Calculated properties

## B2NP in R3m
HSE06 results
calculated smallest direct gap: 2.298 eV

## wurtzite magnesium telluride(10-10) slab, 16.0 Å thick layer
PBE results
calculated smallest direct gap: 2.382 eV
experimental value: bulk MgTe (β, wurtzite, P63mc): band gap = 3.49 eV (direct)

## orthorhombic HfSnS4 (hafnium tin sulfide) in Imma, (110) surface plane, 7.7 Å thick layer
HSE06@PBE results
calculated smallest direct gap: 1.808 eV

## SrIn2As2 in P63/mmc, (11-20) surface, 8.6 Å film
PBE results
calculated smallest direct gap: 0.221 eV

## trigonal ordered Hf0.75Ti0.25S2 in P-3m1, atomically thin sheet, 3 monolayers
LDA results
calculated smallest direct gap: 0.468 eV

## monoclinic yttrium tantalate (YTaO4) in P21, (100) surface plane, 15.3 Å thick layer
LDA results
calculated smallest direct gap: 2.833 eV
experimental value: bulk YTaO4 (C2/c): band gap = 5.0 eV (transmittance)

## trigonal ordered ZnS0.5Se0.5 in P3m1
HSE06 results
calculated smallest direct gap: 2.542 eV

## orthorhombic ordered Sn0.5Ge0.5O2 in Cmmm
vdW-DF2 results
calculated smallest direct gap: 0.336 eV

## trigonal Cd2ZnTe3 (cadmium zinc telluride) in P3m1, (11-20) surface plane, 6.7 Å thick layer
PBE+D3(BJ) results
calculated smallest direct gap: 1.643 eV

## monoclinic antimony tribromide (SbBr3) in C2/m, atomically thin sheet, 1-layer
vdW-DF results
calculated smallest direct gap: 2.613 eV

## Al4PAs2Sb, (11-20)-oriented slab, slab thickness of about 8 Å, surface indexed in the ordered cell
PBE0@PBE results
calculated smallest direct gap: 2.551 eV

## TlBiSeTe in R3m, (11-20) surface, 6.6 Å film
HSE06@PBE results
calculated smallest direct gap: 0.754 eV

## NaCl-type sodium bromide
PBEsol results
calculated smallest direct gap: 4.080 eV
experimental value: band gap = 7.5 eV (rock-salt, approximate)

## SnGe2Se2Te in P3m1
HSEsol results
calculated smallest direct gap: 0.644 eV

## trigonal strontium cerate (SrCeO3) in P3m1
HSE06 results
calculated smallest direct gap: 3.710 eV

## anatase TiO2 in I41/amd, (110) surface, 5.3 Å film
PBE results
calculated smallest direct gap: 2.873 eV
experimental value: bulk TiO2 (anatase, I41/amd): smallest direct gap = 3.5 eV

## Mg2ZnO3 in P-3m1
r²SCAN results
calculated smallest direct gap: 3.981 eV

## tetragonal copper tungsten sulfide (Cu2WS4) in P-42m, atomically thin sheet, 4 monolayers
HSE06 results
calculated smallest direct gap: 2.375 eV

## orthorhombic zinc monoantimonide(001) slab in Pbca, 12.3 Å thick layer
PBE results
calculated smallest direct gap: 0.591 eV

## Bi2Te3 in R-3m, sheet, 2 layers
HSE06@PBE results
calculated smallest direct gap: 0.860 eV
experimental value: bulk Bi2Te3 (R-3m): smallest direct gap = 0.18 eV

## orthorhombic ordered WS0.5Se1.5 in Pmc21, atomically thin sheet, 2 monolayers
optB88-vdW results
calculated smallest direct gap: 1.321 eV

## MgZnF4 in P-421m, (100) surface, 4.7 Å film
PBE results
calculated smallest direct gap: 4.759 eV

## orthorhombic Ba2PtH6 (barium platinum hydride) in Cmce, (110) surface plane, 5.4 Å thick layer
PBE results
calculated smallest direct gap: 2.061 eV

## monoclinic ordered Hf0.5Zr0.5O2 in Pc
PBEsol results
calculated smallest direct gap: 4.199 eV